{"formula": "RbLiAu2", "sg": "P4/mmm", "xc": "PET-MAD-S 1.6 (machine-learned potential)", "lowest q = 0 optical phonon frequency ν_opt (minus sign if imaginary) [cm⁻¹]": 44.63}
{"formula": "monoclinic Ni2Ca3O5", "sg": "Cm", "xc": "PBE+U", "unit-cell parameter a [Å]": 20.71, "cell parameter along the b axis [Å]": 3.780, "lattice constant c [Å]": 3.267, "β (conventional cell) [°]": 98.20}
{"formula": "orthorhombic V2HfSi6", "sg": "C222", "xc": "LAK", "D(E) averaged from about 0.2 eV below to about 0.2 eV above EF [states/eV per atom]": 0.275}
{"formula": "rhombohedral CoNiSi2Bi2", "sg": "R3m", "xc": "MACE-MPA-0 (machine-learned potential)", "volume per atom [Å^3/atom]": 18.6}
{"formula": "NaCl-type sodium bromide", "xc": "DFT (PBEsol)", "electron band mass [m_e]": 0.31}
{"formula": "matlockite (PbFCl)", "sg": "P4/nmm", "case": "under uniaxial strain of -4.5% in the [001] direction", "xc": "HSE06@PBE", "calculated Eg (direct) [eV]": 4.532, "measured": "unstrained PbFCl (P4/nmm): band gap = 5.2 eV (single crystal, reflection spectroscopy)"}
{"formula": "cubic Ta2Hg2O7", "sg": "Fd-3m", "xc": "MACE-MPA-0 (machine-learned potential)", "bulk modulus K [GPa]": 151}
{"formula": "tetragonal InAg", "sg": "P4mm", "case": "initial space group Cmm2", "xc": "DFT (PBE)", "calculated E_gap [eV]": 0.00}
{"formula": "orthorhombic NiPdSi2", "sg": "Pmc2_1", "case": "under uniaxial strain of +2% in the [001] direction", "xc": "DFT (PBEsol)", "volume per atom [Å^3/atom]": 13.2}
{"formula": "trigonal Sn2VTaS6TeSe", "sg": "P3m1", "case": "+1.6% equibiaxial strain in (0001)", "xc": "DFT (r2SCAN)", "remark": "doubtful: it includes the strain energy of another functional's geometry", "E_strain [meV/atom]": 12.40}
{"formula": "ZrTi2S6", "case": "sheet", "xc": "DFT (PBEsol)", "electron affinity (EA) [eV]": 5.69}
{"formula": "Pt3Te2", "case": "sheet, +1% biaxial strain in its plane", "xc": "revPBE", "remark": "doubtful", "D(E) averaged from about 0.2 eV below to about 0.2 eV above EF [states/eV per atom]": 0.350}
{"formula": "orthorhombic GaIn2PAs2", "sg": "Imm2", "xc": "PW91", "remark": "doubtful: so small a gap may close between the k-points", "calculated E_gap [eV]": 0.04}
{"formula": "trigonal TiO2 (titanium(IV) oxide)", "sg": "P3_121", "xc": "SevenNet-0 (machine-learned potential)", "volume per atom [Å^3/atom]": 19.2, "measured": "TiO2 (P42/mnm): volume = 10.41 Å³/atom (diffraction)"}
{"formula": "Ba2InTaO6", "sg": "Fm-3m", "xc": "HSEsol", "calculated E_gap [eV]": 5.77}
{"formula": "rock-salt VN", "sg": "Fm-3m", "xc": "AM05", "D(E) averaged from about 0.2 eV below to about 0.2 eV above EF [states/eV per atom]": 0.827}
{"formula": "orthorhombic Pt3Ge2", "sg": "Cmcm", "case": "under uniaxial strain of +1.2% in the [010] direction", "xc": "DFT (PBEsol)", "volume per atom [Å^3/atom]": 16.0, "measured": "unstrained Pt3Ge2 (Pnma): volume = 15.83 Å³/atom (diffraction)"}
{"formula": "VCuBr2F", "sg": "P2/m", "xc": "DFT (r2SCAN)", "unit-cell parameter a [Å]": 4.023, "cell parameter along the b axis [Å]": 3.646, "lattice constant c [Å]": 7.162, "ρ [g/cm^3]": 4.762, "mean distance to the closest neighbouring atom [Å]": 2.333, "β (conventional cell) [°]": 103.2}
{"formula": "cubic LiCNi3", "sg": "Pm-3m", "xc": "DFT (PBEsol)", "D(E) averaged from about 0.2 eV below to about 0.2 eV above EF [states/eV per atom]": 0.866, "spin polarization ratio near the Fermi energy [%]": 21.52, "maximum site-projected spin moment [Bohr magnetons]": 0.176}
{"formula": "rock-salt silver monochloride", "case": "under uniaxial strain of +3% in the [001] direction", "xc": "GFN1-xTB (tight binding)", "volume per atom [Å^3/atom]": 22.0, "measured": "unstrained AgCl (Fm-3m): volume = 21.33 Å³/atom (diffraction)"}
{"formula": "InGaB2N4", "sg": "P-42m", "xc": "DFT (PBE)", "calculated Eg (direct) [eV]": 1.761}
{"formula": "PbCdSSe", "sg": "Pmm2", "xc": "DFT (PBEsol)", "remark": "without LO-TO splitting", "highest phonon wavenumber at q = 0 (without LO–TO splitting) [cm⁻¹]": 234}
{"formula": "hexagonal ordered InSe0.5S0.5", "sg": "P-6m2", "case": "-1% equibiaxial strain in (0001)", "xc": "vdW-DF-C09", "directionally averaged hole effective mass (harmonic mean) [m_e]": 0.188, "E_strain [meV/atom]": 1.252, "average of the two in-plane principal stresses (tension taken as positive) [GPa]": -0.850}
{"formula": "orthorhombic NiSBr", "sg": "Pmmn", "xc": "PBE+D2", "remark": "doubtful: it includes the strain energy of another functional's geometry", "formation energy from the elements [eV per atom]": -0.43}
{"formula": "monoclinic V3MoO8", "sg": "C2/m", "case": "-0.75% equibiaxial strain in (001)", "xc": "DFT (r2SCAN)", "unit-cell parameter a [Å]": 9.150, "cell parameter along the b axis [Å]": 5.725, "lattice constant c [Å]": 4.645, "ρ [g/cm^3]": 5.143, "mean distance to the closest neighbouring atom [Å]": 1.931, "minimum first-shell distance around V [Å]": 1.929}
{"formula": "orthorhombic VGeSi", "sg": "Fdd2", "xc": "DFT (PBEsol)", "D(E) averaged from about 0.2 eV below to about 0.2 eV above EF [states/eV per atom]": 0.615}
{"formula": "Y2Ni8GaAl", "sg": "Cmmm", "case": "+1% biaxial strain in the (010) plane, other dimensions held", "xc": "PET-OMat-S (machine-learned potential)", "E_strain [meV/atom]": 2.904, "average of the two in-plane principal stresses (tension taken as positive) [GPa]": 3.204}
{"formula": "hexagonal Be2K2AsSb", "sg": "P-6m2", "xc": "DFT (PBEsol)", "lowest q = 0 optical phonon frequency ν_opt (minus sign if imaginary) [cm⁻¹]": 53.03}
{"formula": "Al2TeSe", "case": "sheet", "xc": "HSE06@PBE", "remark": "doubtful", "electron affinity (EA) [eV]": 3.36}
{"formula": "tetragonal Pb2Ge2Se2TeS", "sg": "P4/mmm", "xc": "PET-MAD-S 1.6 (machine-learned potential)", "lowest q = 0 optical phonon frequency ν_opt (minus sign if imaginary) [cm⁻¹]": -150.7}
{"formula": "In3GaP4", "sg": "Amm2", "case": "-0.75% biaxial strain in the (001) plane", "xc": "DFT (PBEsol)", "calculated Eg (direct) [eV]": 0.550, "measured": "In0.75Ga0.25P (P63mc): band gap = 1.6 eV (nanostructure, 10 K, photoluminescence assigned to band-to-band emission)"}
{"formula": "MgSnO2", "sg": "P4/nmm", "xc": "PBE+D3(BJ)", "volume per atom [Å^3/atom]": 14.5}